Relaxed structures from a DFT study of Ir on Mg's site in MgF2 (P42/mnm)

They can include metastable forms and reference structures, such as a clean host or a free molecule. Learned potentials proposed many of the starting structures, and made any amorphous part.

A periodic cell (F52IrMg25, charge -3), relaxed in r2SCAN with forces of up to 0.34 eV/Å left:
78
Lattice="9.2388 0 -3.0447 0 4.6194 -9.1341 4.6194 9.2388 0" pbc="T T T"
Mg 6.915 7.011 -10.716
F 10.163 8.37 -10.675
Mg 11.651 11.561 -10.655
F 8.468 10.236 -10.643
F 10.17 12.917 -10.552
F 8.078 5.605 -10.165
Mg 4.6 4.651 -9.162
F 1.353 6.179 -9.217
F 3.207 7.89 -9.161
Mg 9.265 9.273 -9.151
F 6.147 10.597 -9.156
Mg 9.272 4.613 -9.144
F 5.86 6.146 -9.116
F 10.637 6.066 -9.133
F 7.809 7.963 -9.136
Mg 4.479 9.507 -9.134
F 10.642 10.674 -9.094
F 12.527 12.395 -9.086
F 7.89 12.458 -9.127
F 3.737 11.544 -9.038
Mg 6.897 6.976 -7.684
F 10.167 8.344 -7.666
F 5.572 3.761 -7.642
F 3.664 5.517 -7.629
F 8.338 5.572 -7.565
Mg 2.29 6.947 -7.643
F 5.503 8.4 -7.635
F 12.975 10.136 -7.574
F 8.363 10.199 -7.637
Mg 11.583 11.542 -7.584
Mg 6.922 11.585 -7.644
F 1.041 3.717 -7.417
F 3.532 9.923 -7.371
F 7.76 7.915 -6.186
Mg 9.229 9.258 -6.155
F 3.318 3.181 -6.106
F 7.862 3.288 -6.129
Mg 4.651 4.644 -6.129
Mg 9.292 4.657 -6.114
F 10.683 6.013 -6.135
F 6.013 6.074 -6.124
F 3.272 7.739 -6.07
F 6.059 10.608 -6.105
F 10.638 10.661 -6.092
Mg 4.656 9.178 -6.015
F 9.952 8.115 -4.823
F 5.591 3.742 -4.675
Mg 2.371 2.298 -4.616
F 0.969 3.73 -4.567
F 10.206 3.788 -4.593
F 3.742 5.495 -4.604
F 8.38 5.587 -4.644
Mg 2.336 6.905 -4.557
Mg 6.99 6.987 -4.583
F 5.578 8.332 -4.551
F 8.368 10.113 -4.603
Mg 7.058 2.352 -4.501
Mg 11.712 7.097 -4.507
Ir 8.66 0.709 -3.527
F 11.556 8.812 -3.36
F 1.46 1.448 -3.139
F 3.281 3.198 -3.112
Mg 4.724 4.561 -3.086
Mg 9.268 4.691 -3.085
F 6.146 5.937 -3.126
F 10.63 6.109 -3.056
F 8.038 7.78 -3.09
F 3.237 7.852 -3.116
Mg 9.473 9.194 -3.115
F 5.702 1.737 -3.004
F 7.642 3.638 -2.97
Mg 4.624 9.316 -2.848
F 5.761 8.165 -1.866
F 3.632 5.448 -1.76
F 3.687 0.862 -1.557
Mg 2.332 2.316 -1.591
Mg 7.038 6.903 -1.559
F 5.492 3.818 -1.422

A periodic cell (F52IrMg25, charge -3), relaxed in r2SCAN with forces of up to 0.41 eV/Å left:
78
Lattice="9.2388 0 -3.0447 0 4.6194 -9.1341 4.6194 9.2388 0" pbc="T T T"
F 9.195 6.832 -11.135
Mg 7.13 6.89 -10.721
F 8.348 10.098 -10.673
Mg 11.634 11.62 -10.658
F 10.498 8.663 -10.585
F 10.133 12.939 -10.638
F 7.74 5.159 -10.236
Mg 9.22 4.598 -9.215
Mg 4.576 4.707 -9.157
F 3.269 7.809 -9.165
Mg 9.321 9.261 -9.152
F 6.056 10.603 -9.175
F 5.842 6.211 -9.082
F 7.898 7.861 -9.106
Mg 4.636 9.198 -9.136
F 10.596 10.749 -9.109
F 7.948 12.379 -9.12
F 10.62 6.038 -9.043
F 12.57 12.281 -9.021
F 5.609 3.819 -7.66
Mg 2.177 6.824 -7.712
F 8.314 10.088 -7.653
F 3.734 5.534 -7.551
F 8.322 5.535 -7.588
Mg 6.93 6.927 -7.642
F 5.583 8.367 -7.585
F 10.239 8.389 -7.598
F 3.739 10.117 -7.603
F 12.903 10.065 -7.627
Mg 6.941 11.507 -7.632
Mg 11.554 11.542 -7.592
F 5.552 12.681 -7.293
F 10.414 10.828 -6.186
F 3.325 3.158 -6.124
F 7.857 3.25 -6.107
Mg 4.649 4.623 -6.117
Mg 9.271 4.665 -6.113
F 6.041 6.042 -6.071
F 10.655 6.087 -6.11
F 3.289 7.764 -6.106
F 7.863 7.843 -6.108
Mg 4.629 9.216 -6.065
Mg 9.247 9.26 -6.108
F 6.133 10.509 -6.064
F 12.408 9.955 -5.01
Mg 2.353 2.344 -4.624
Mg 6.916 2.321 -4.609
F 5.511 3.722 -4.611
F 0.967 3.766 -4.554
F 10.259 3.859 -4.645
F 3.725 5.471 -4.569
F 8.37 5.574 -4.598
Mg 2.379 6.927 -4.584
Mg 6.966 6.942 -4.561
Mg 11.616 6.953 -4.561
F 10.165 8.334 -4.627
F 8.372 10.138 -4.566
F 5.558 8.312 -4.542
F 1.403 1.419 -3.252
F 7.634 3.481 -3.213
F 6.032 1.455 -3.068
F 3.258 3.19 -3.06
F 10.6 6.064 -3.072
F 3.376 7.689 -3.08
F 12.463 7.736 -3.069
F 7.923 7.811 -3.064
Mg 9.336 9.23 -3.064
Mg 9.323 4.53 -3.042
Mg 4.669 4.578 -3.035
F 6.044 6.03 -3.042
Mg 4.635 9.285 -2.942
F 3.775 0.92 -1.633
F 5.738 8.412 -1.552
Mg 2.222 2.222 -1.533
F 5.612 3.713 -1.524
F 3.729 5.47 -1.539
Mg 6.993 6.932 -1.517
Ir 0.706 0.797 -0.186

A periodic cell (F52IrMg25, charge -4, atomic moments summing to 0.9 μB), relaxed in r2SCAN with forces of up to 0.26 eV/Å left:
78
Lattice="9.2388 0 -3.0447 0 4.6194 -9.1341 4.6194 9.2388 0" pbc="T T T"
F 8.298 9.979 -10.878
Mg 6.895 6.909 -10.658
Mg 11.546 11.596 -10.652
F 10.093 12.965 -10.626
F 8.262 5.649 -10.455
F 10.219 8.454 -10.36
Ir 1.689 4.553 -9.151
Mg 9.188 4.64 -9.179
Mg 4.276 4.718 -9.112
F 5.961 6.038 -9.101
F 10.641 5.997 -9.062
F 3.202 7.886 -9.116
F 7.744 7.938 -9.102
Mg 4.6 9.232 -9.123
Mg 9.109 9.472 -9.118
F 6.074 10.495 -9.144
F 10.746 10.622 -9.099
F 8.441 11.564 -9.117
F 12.354 12.532 -9.074
Mg 2.2 6.795 -7.691
Mg 6.989 11.594 -7.676
F 5.466 3.752 -7.594
F 8.323 5.585 -7.62
Mg 6.884 6.928 -7.611
Mg 11.52 6.995 -7.65
F 5.503 8.32 -7.576
F 10.097 8.376 -7.606
F 3.732 10.174 -7.599
F 12.963 10.203 -7.621
Mg 11.507 11.598 -7.606
F 3.985 5.869 -7.361
F 8.181 9.992 -7.404
F 5.401 12.6 -7.207
F 3.258 3.217 -6.052
F 7.778 3.314 -6.12
Mg 4.633 4.649 -6.06
Mg 9.23 4.691 -6.136
F 10.611 6.109 -6.134
F 12.354 7.89 -6.141
Mg 4.604 9.251 -6.078
F 10.569 10.669 -6.127
F 6.14 5.942 -6.024
F 7.856 7.766 -6.041
F 3.194 7.91 -6.04
Mg 9.235 9.186 -6.047
F 6.078 10.527 -6.003
F 10.325 3.866 -4.832
F 12.896 10.244 -4.834
Mg 2.299 2.315 -4.575
Mg 6.951 2.298 -4.593
F 0.871 3.717 -4.559
F 5.49 3.655 -4.588
F 8.4 5.49 -4.558
Mg 11.579 6.925 -4.556
F 5.518 8.266 -4.618
F 10.14 8.294 -4.566
F 3.723 5.568 -4.53
Mg 6.969 6.868 -4.509
F 8.359 10.134 -4.55
F 6.102 1.345 -3.12
F 1.422 1.364 -3.102
F 10.059 2.424 -3.065
F 3.216 3.247 -3.124
F 7.691 3.268 -3.081
F 6.11 5.834 -3.115
F 7.915 7.816 -3.075
Mg 9.399 4.326 -3.046
Mg 4.627 4.583 -3.045
F 10.657 5.918 -3.034
F 12.346 7.772 -3.045
Mg 4.605 9.22 -3.04
Mg 9.3 9.241 -3.034
F 5.432 7.907 -2.001
F 3.998 1.223 -1.731
F 3.715 5.512 -1.552
F 5.477 3.668 -1.515
Mg 7.037 6.922 -1.468
Mg 2.245 2.181 -1.444

A periodic cell (F52IrMg25, charge -3), relaxed in r2SCAN with forces of up to 0.21 eV/Å left:
78
Lattice="9.2388 0 -3.0447 0 4.6194 -9.1341 4.6194 9.2388 0" pbc="T T T"
F 8.402 10.186 -10.753
Mg 11.682 11.682 -10.75
Mg 6.899 7.02 -10.663
F 10.151 8.393 -10.66
F 10.113 12.963 -10.6
F 8.289 5.843 -10.353
F 6.266 10.431 -9.351
Mg 4.569 4.66 -9.152
Mg 9.259 4.691 -9.249
F 1.425 6.165 -9.191
F 3.287 7.841 -9.185
Mg 9.216 9.337 -9.166
F 7.868 12.442 -9.151
F 5.922 6.119 -9.133
F 10.534 6.229 -9.077
F 7.758 8.01 -9.105
Mg 4.555 9.406 -9.128
F 10.594 10.746 -9.133
F 12.506 12.483 -9.049
F 4.69 11.608 -8.101
Mg 2.251 6.918 -7.652
Mg 6.896 6.985 -7.657
Mg 6.734 11.608 -7.712
F 5.56 3.791 -7.63
F 3.724 5.567 -7.613
F 8.287 5.571 -7.593
Mg 11.505 6.965 -7.636
F 5.511 8.431 -7.62
F 10.136 8.45 -7.634
F 12.907 10.146 -7.595
F 8.271 10.22 -7.631
Mg 11.54 11.582 -7.628
F 3.358 9.842 -7.521
F 1.497 4.09 -7.217
F 7.863 3.22 -6.095
Mg 4.593 4.622 -6.115
Mg 9.253 4.659 -6.14
F 5.985 6.071 -6.116
F 10.615 6.094 -6.106
F 3.265 7.746 -6.088
F 7.817 7.88 -6.144
Mg 4.548 9.237 -6.078
Mg 9.173 9.337 -6.13
F 5.983 10.643 -6.085
F 10.577 10.74 -6.105
F 3.413 3.074 -6.026
F 10.132 8.395 -4.724
Mg 2.294 2.339 -4.612
Mg 6.936 2.333 -4.564
F 0.945 3.802 -4.585
F 5.587 3.785 -4.593
F 10.186 3.773 -4.63
F 3.657 5.488 -4.6
F 8.299 5.505 -4.637
Mg 6.943 6.963 -4.608
Mg 11.65 7.048 -4.591
F 5.558 8.369 -4.622
F 12.787 10.083 -4.606
F 8.271 10.108 -4.533
F 8.073 7.701 -3.185
F 3.257 7.845 -3.242
Ir 13.162 8.459 -3.22
F 5.949 1.516 -3.066
F 1.284 1.559 -3.118
F 3.248 3.192 -3.095
F 7.839 3.288 -3.08
Mg 4.615 4.625 -3.078
Mg 9.3 4.645 -3.098
F 6.028 6.032 -3.115
F 10.627 6.075 -3.116
Mg 9.352 9.199 -3.081
Mg 4.643 9.22 -2.967
F 6.071 8.534 -1.957
F 3.733 0.91 -1.601
Mg 2.308 2.292 -1.555
F 5.494 3.742 -1.564
F 3.621 5.431 -1.621
Mg 7.016 6.96 -1.607

A periodic cell (F52IrMg25, charge -2, atomic moments summing to 1 μB), relaxed in r2SCAN with forces of up to 0.32 eV/Å left:
78
Lattice="9.2388 0 -3.0447 0 4.6194 -9.1341 4.6194 9.2388 0" pbc="T T T"
F 10.161 8.36 -10.666
F 8.402 10.207 -10.66
Mg 11.637 11.539 -10.658
Mg 6.839 7.083 -10.613
F 10.205 12.949 -10.606
F 8.147 5.722 -10.341
Mg 4.62 4.644 -9.165
Mg 9.237 4.661 -9.183
F 1.434 6.111 -9.224
F 3.212 7.906 -9.161
F 5.904 6.127 -9.104
F 10.635 6.076 -9.142
F 7.789 7.979 -9.093
Mg 9.251 9.285 -9.147
Mg 4.453 9.535 -9.132
F 6.13 10.617 -9.148
F 10.621 10.693 -9.1
F 12.493 12.445 -9.111
F 7.889 12.472 -9.14
F 3.719 11.504 -9.049
F 10.163 8.355 -7.655
F 5.578 3.753 -7.628
F 3.699 5.527 -7.629
F 8.311 5.564 -7.595
Mg 2.322 6.956 -7.635
Mg 6.887 6.984 -7.64
F 5.492 8.396 -7.648
F 12.977 10.148 -7.597
F 8.371 10.219 -7.62
Mg 6.921 11.601 -7.637
Mg 11.578 11.553 -7.594
F 1.009 3.727 -7.442
F 3.512 9.916 -7.357
F 7.753 7.921 -6.16
F 3.308 3.199 -6.106
F 7.888 3.23 -6.099
Mg 4.657 4.638 -6.116
Mg 9.277 4.649 -6.122
F 10.652 6.032 -6.127
F 6.014 6.073 -6.096
F 3.284 7.741 -6.054
Mg 9.227 9.26 -6.141
F 6.054 10.611 -6.104
F 10.701 10.621 -6.054
Mg 4.664 9.175 -6.041
F 9.898 8.111 -4.769
Mg 2.353 2.319 -4.622
F 0.948 3.746 -4.588
F 5.619 3.729 -4.645
F 10.191 3.763 -4.591
F 3.733 5.502 -4.603
F 8.35 5.549 -4.621
Mg 2.322 6.912 -4.559
Mg 6.995 6.977 -4.571
F 8.382 10.15 -4.589
Mg 7.079 2.291 -4.497
Mg 11.646 7.036 -4.524
F 5.572 8.339 -4.535
Ir 8.831 0.548 -3.505
F 11.689 8.795 -3.508
F 1.448 1.454 -3.126
F 3.291 3.192 -3.123
Mg 4.695 4.586 -3.105
Mg 9.265 4.671 -3.071
F 6.107 5.98 -3.094
F 7.961 7.822 -3.058
F 3.228 7.868 -3.096
Mg 9.437 9.206 -3.113
F 5.853 1.666 -2.996
F 7.743 3.45 -2.963
F 10.6 6.096 -3.048
Mg 4.646 9.296 -2.989
F 3.588 5.432 -1.775
F 5.673 8.261 -1.75
F 3.736 0.894 -1.575
Mg 2.366 2.34 -1.59
Mg 6.99 6.94 -1.542
F 5.473 3.847 -1.446

A periodic cell (F128IrMg63, charge +1), relaxed in r2SCAN with forces of up to 0.11 eV/Å left:
192
Lattice="-9.2388 -9.2388 0 9.2388 -9.2388 0 0 -9.2388 12.1788" pbc="T T T"
F -1.378 -15.297 0
Mg 0.005 -13.856 0
F -3.222 -12.462 0
F 1.408 -12.47 0
F 7.815 -10.661 0.001
F -6.055 -10.617 0
F -1.401 -10.642 0
F 3.23 -10.647 0
Mg -4.614 -9.235 0
Mg 0 -9.239 0
Mg 4.615 -9.242 0
F 6.056 -7.86 0
F -7.815 -7.815 0
F -3.23 -7.83 0
F 1.401 -7.835 0
F -6.025 -6.026 0
F -1.407 -6.007 0
F 3.223 -6.015 0
Mg -4.619 -4.619 0
Mg -0.004 -4.621 0
Mg 4.62 -4.619 0
F -3.213 -3.212 0
F 1.379 -3.181 -0.001
Ir 0.001 0 -0.001
Mg -2.347 -16.131 1.528
F -3.717 -14.761 1.518
F 0.912 -14.785 1.52
F -5.521 -12.956 1.519
F -0.916 -12.966 1.519
F 3.714 -12.954 1.525
Mg -6.89 -11.585 1.528
Mg -2.309 -11.549 1.519
Mg 2.311 -11.55 1.521
F -3.725 -10.155 1.519
F 0.913 -10.152 1.513
F 5.545 -10.15 1.521
F -5.544 -8.328 1.521
F -0.913 -8.326 1.513
F 3.726 -8.321 1.519
Mg -2.31 -6.927 1.521
Mg 2.31 -6.928 1.519
F -3.714 -5.524 1.525
F 0.917 -5.511 1.518
F -0.911 -3.692 1.521
F -0.905 -17.576 1.56
Mg 2.354 -16.126 1.566
Mg 6.885 -11.591 1.567
F -8.334 -10.143 1.561
F -3.201 -17.086 3.039
F 1.393 -17.085 3.037
F -1.391 -15.278 3.039
Mg 0 -13.858 3.047
F -3.222 -12.461 3.037
F 1.404 -12.468 3.037
F -7.847 -12.438 3.039
F -6.037 -10.63 3.04
F -1.4 -10.64 3.035
F 3.229 -10.643 3.037
F 7.845 -10.632 3.038
Mg -4.618 -9.239 3.048
Mg 0 -9.238 3.025
Mg 4.618 -9.238 3.048
F -3.228 -7.834 3.037
F 1.401 -7.836 3.034
F -1.404 -6.009 3.037
F 3.223 -6.016 3.037
Mg 0 -4.618 3.047
Mg 0 -18.478 3.15
F 3.225 -15.254 3.078
Mg -4.619 -13.858 3.053
Mg 4.619 -13.859 3.059
F 6.014 -12.464 3.077
F 0.913 -10.152 4.541
F -0.913 -8.325 4.541
F 0.914 -19.392 4.607
F -0.914 -17.564 4.607
F 3.699 -17.574 4.566
Mg -2.315 -16.163 4.583
Mg 2.308 -16.171 4.591
F -3.707 -14.769 4.562
F 0.905 -14.779 4.565
F 5.53 -14.768 4.572
F -0.913 -12.954 4.563
F -5.53 -12.947 4.562
F 3.709 -12.948 4.572
F 8.335 -12.937 4.566
Mg -6.923 -11.554 4.583
Mg 2.312 -11.55 4.559
Mg -2.31 -11.55 4.556
Mg 6.931 -11.547 4.591
F -3.713 -10.152 4.564
F 5.54 -10.143 4.565
F 3.715 -8.325 4.563
Mg -2.311 -6.927 4.559
Mg 2.311 -6.927 4.556
F 0.914 -5.523 4.563
Mg 0.001 -9.238 6.041
F 1.401 -21.7 6.098
F -1.397 -19.875 6.103
F 3.223 -19.878 6.098
Mg 0 -18.478 6.138
F -3.222 -17.077 6.098
F 1.397 -17.081 6.103
F -6.018 -15.258 6.078
F -1.399 -15.256 6.098
F 3.219 -15.258 6.101
Mg -4.619 -13.858 6.088
Mg 0 -13.858 6.09
Mg 4.619 -13.858 6.092
F -3.219 -12.458 6.078
F 1.401 -12.46 6.081
F 6.019 -12.459 6.101
F -1.396 -10.635 6.076
F 3.223 -10.639 6.081
Mg -4.619 -9.239 6.09
Mg 4.62 -9.239 6.09
F -3.222 -7.838 6.081
F 1.398 -7.842 6.075
F -1.4 -6.016 6.081
Mg 0 -4.619 6.09
F -0.913 -22.193 7.616
Mg -2.31 -20.789 7.623
Mg 2.312 -20.789 7.62
F -3.714 -19.391 7.616
F 0.914 -19.391 7.637
F -5.539 -17.573 7.614
F -0.913 -17.564 7.638
F 3.714 -17.564 7.616
Mg -6.93 -16.17 7.588
Mg -2.311 -16.165 7.62
Mg 2.311 -16.166 7.623
Mg 6.924 -16.162 7.596
F -8.334 -14.779 7.613
F -3.708 -14.768 7.606
F 0.914 -14.762 7.616
F 5.53 -14.769 7.617
F -5.529 -12.948 7.606
F -0.904 -12.937 7.613
F 3.708 -12.947 7.617
Mg 2.316 -11.553 7.596
Mg -2.307 -11.545 7.588
F 0.915 -10.152 7.572
F -3.698 -10.142 7.613
F -0.913 -8.324 7.572
Mg 0.001 -9.238 9.03
Mg 0 -23.098 9.132
F -3.222 -21.7 9.142
F 1.404 -21.707 9.142
F -1.4 -19.88 9.145
F 3.229 -19.882 9.142
Mg -4.618 -18.478 9.132
Mg 4.619 -18.477 9.131
F -7.845 -17.084 9.141
F -3.228 -17.073 9.142
F 1.401 -17.076 9.144
F 6.038 -17.085 9.14
F -6.013 -15.252 9.102
F 3.223 -15.255 9.142
F 7.847 -15.277 9.14
F -1.403 -15.248 9.142
Mg -4.618 -13.857 9.12
Mg 0 -13.857 9.132
Mg 4.619 -13.858 9.126
F -3.225 -12.462 9.102
F 1.392 -12.438 9.14
F -1.392 -10.631 9.142
F 3.202 -10.631 9.14
Mg 0.001 -18.478 9.153
F 8.334 -17.572 10.618
Mg -6.885 -16.126 10.613
Mg -2.353 -11.59 10.613
F 0.907 -10.142 10.618
F 0.912 -24.024 10.658
F -0.917 -22.205 10.66
F 3.715 -22.192 10.654
Mg -2.309 -20.789 10.66
Mg 2.311 -20.789 10.658
F -3.725 -19.395 10.66
F 0.914 -19.39 10.665
F 5.545 -19.388 10.659
F -5.544 -17.566 10.659
F -0.912 -17.564 10.665
F 3.725 -17.561 10.66
Mg -2.31 -16.166 10.658
Mg 2.309 -16.167 10.66
Mg 6.89 -16.13 10.651
F -3.713 -14.762 10.654
F 0.917 -14.75 10.66
F 5.521 -14.759 10.66
F 3.718 -12.956 10.661
F -0.912 -12.931 10.659
Mg 2.349 -11.586 10.651

A periodic cell (F128IrMg63, charge -1, atomic moments summing to 1.9 μB), relaxed in r2SCAN:
192
Lattice="-9.2388 -9.2388 0 9.2388 -9.2388 0 0 -9.2388 12.1788" pbc="T T T"
F -1.427 -15.236 0.002
F -3.215 -12.457 0.001
F 1.403 -12.466 0
F 5.993 -12.481 0
F -5.981 -10.664 0.001
F 7.709 -10.726 0.004
F -1.39 -10.64 0
F 3.221 -10.649 0
Mg -4.626 -9.234 0
Mg 0.001 -9.239 0
Mg 4.627 -9.245 0
F -3.22 -7.83 0
F 1.391 -7.839 0
F 5.981 -7.814 -0.001
F -5.992 -5.998 0
F -1.403 -6.013 0
F 3.216 -6.021 -0.001
Mg -4.619 -4.62 0
Mg -0.002 -4.601 0.002
Mg 4.62 -4.62 0
Ir -0.002 -0.002 0.002
Mg -2.347 -16.143 1.537
F -3.727 -14.751 1.524
F 0.911 -14.762 1.535
F -5.513 -12.966 1.523
F 3.707 -12.95 1.528
F -0.899 -12.937 1.514
Mg -6.895 -11.576 1.536
Mg -2.306 -11.551 1.519
Mg 2.309 -11.554 1.523
F 0.911 -10.152 1.516
F 5.506 -10.152 1.543
F -3.684 -10.137 1.514
F -5.508 -8.329 1.543
F -0.91 -8.329 1.516
F 3.686 -8.341 1.516
Mg -2.308 -6.925 1.523
Mg 2.307 -6.927 1.519
F -3.706 -5.53 1.528
F 0.9 -5.542 1.517
F -0.912 -3.718 1.539
Mg 2.325 -16.163 1.551
Mg 6.912 -11.557 1.553
F -1.072 -17.469 1.917
F -8.184 -10.264 1.921
Mg -0.007 -13.855 3.048
Mg 4.619 -13.861 3.045
F -3.217 -12.454 3.046
F 1.402 -12.46 3.046
F -1.397 -10.639 3.039
F 3.212 -10.642 3.047
Mg -4.603 -9.25 3.05
Mg 0 -9.24 3.032
F -3.212 -7.838 3.046
F 1.396 -7.841 3.038
F -1.399 -6.021 3.046
F 3.216 -6.023 3.046
Mg -0.003 -18.479 3.114
F 1.409 -17.053 3.083
F -3.339 -16.999 3.087
F 3.232 -15.25 3.064
F -1.469 -15.161 3.08
Mg -4.622 -13.858 3.062
F -7.769 -12.56 3.083
F 6.007 -12.472 3.065
F -5.904 -10.716 3.087
F 7.824 -10.668 3.088
Mg 4.603 -9.23 3.051
Mg 0.007 -4.625 3.051
F 0.912 -10.153 4.543
F -0.91 -8.327 4.543
F 3.713 -17.574 4.568
Mg -2.318 -16.163 4.564
Mg 2.309 -16.171 4.578
F -3.717 -14.754 4.592
F 0.907 -14.765 4.571
F 5.531 -14.77 4.563
F -5.522 -12.959 4.593
F 3.71 -12.95 4.563
F 8.33 -12.953 4.573
F -0.895 -12.926 4.577
Mg -6.924 -11.552 4.565
Mg -2.308 -11.551 4.565
Mg 2.31 -11.554 4.569
Mg 6.927 -11.55 4.581
F -3.68 -10.134 4.581
F 5.525 -10.145 4.57
F 3.679 -8.346 4.581
Mg -2.308 -6.928 4.569
Mg 2.307 -6.929 4.563
F 0.896 -5.554 4.578
F 0.919 -19.394 4.65
F -0.923 -17.562 4.65
F -1.401 -19.88 6.104
Mg -0.001 -18.477 6.125
F -3.233 -17.067 6.096
F 1.399 -17.076 6.105
F 6.007 -17.069 6.082
F -6.019 -15.258 6.086
F 3.22 -15.26 6.09
F -1.41 -15.245 6.095
F 7.831 -15.247 6.083
Mg -4.619 -13.857 6.101
Mg 0 -13.859 6.089
Mg 4.62 -13.861 6.078
F -7.831 -12.47 6.096
F -3.219 -12.457 6.089
F 1.41 -12.472 6.084
F 6.02 -12.46 6.093
F 3.234 -10.65 6.082
F -6.007 -10.648 6.097
F -1.399 -10.641 6.074
Mg -4.619 -9.239 6.089
Mg 0.002 -9.24 6.054
Mg 4.62 -9.239 6.089
F 1.401 -7.838 6.074
Mg 0 -4.62 6.089
F 0.924 -10.156 7.528
F -0.919 -8.323 7.528
F -0.895 -22.164 7.601
Mg -2.306 -20.788 7.616
Mg 2.309 -20.789 7.61
F -3.678 -19.372 7.598
F 0.911 -19.39 7.635
F -5.524 -17.573 7.609
F -0.911 -17.564 7.636
F 3.681 -17.583 7.598
Mg -6.926 -16.167 7.598
Mg -2.309 -16.164 7.609
Mg 2.308 -16.167 7.614
Mg 6.924 -16.165 7.614
F -8.33 -14.764 7.605
F -3.709 -14.767 7.616
F 0.896 -14.791 7.602
F 5.522 -14.758 7.586
F -0.907 -12.952 7.608
F 3.718 -12.963 7.587
F -5.53 -12.947 7.616
Mg 2.319 -11.554 7.614
Mg -2.308 -11.546 7.6
F -3.712 -10.143 7.611
Mg -0.006 -23.093 9.128
F -3.215 -21.694 9.133
F 1.4 -21.697 9.133
F -1.396 -19.877 9.141
F 3.213 -19.88 9.133
Mg -4.602 -18.488 9.128
Mg 0 -18.477 9.147
Mg 4.603 -18.467 9.129
F -3.211 -17.075 9.132
F 1.397 -17.078 9.14
F -7.824 -17.049 9.091
F 5.905 -17.001 9.092
F -1.401 -15.257 9.133
F 3.218 -15.263 9.133
F -6.006 -15.245 9.113
F 7.77 -15.157 9.096
Mg -4.618 -13.856 9.134
Mg 0.008 -13.862 9.131
Mg 4.622 -13.86 9.117
F 1.469 -12.556 9.098
F -3.231 -12.467 9.115
F -1.408 -10.665 9.096
F 3.339 -10.718 9.091
Mg 0.004 -9.238 9.065
F 8.184 -17.454 10.258
F 1.073 -10.248 10.26
F 0.913 -24 10.639
F 5.509 -19.388 10.636
F -5.505 -17.566 10.635
Mg -6.911 -16.16 10.625
Mg 6.895 -16.141 10.642
F -0.911 -12.955 10.643
Mg -2.324 -11.554 10.629
Mg 2.348 -11.575 10.642
F -0.9 -22.176 10.661
F 3.707 -22.188 10.651
Mg -2.306 -20.79 10.66
Mg 2.309 -20.792 10.656
F -3.685 -19.377 10.663
F 0.911 -19.389 10.662
F -0.91 -17.565 10.663
F 3.685 -17.58 10.665
Mg -2.308 -16.163 10.656
Mg 2.307 -16.166 10.66
F -3.706 -14.767 10.65
F 0.9 -14.78 10.665
F 5.513 -14.751 10.656
F 3.728 -12.967 10.655
Mg 0.002 -23.116 12.177
F -7.708 -16.99 12.174
F 1.427 -12.482 12.177
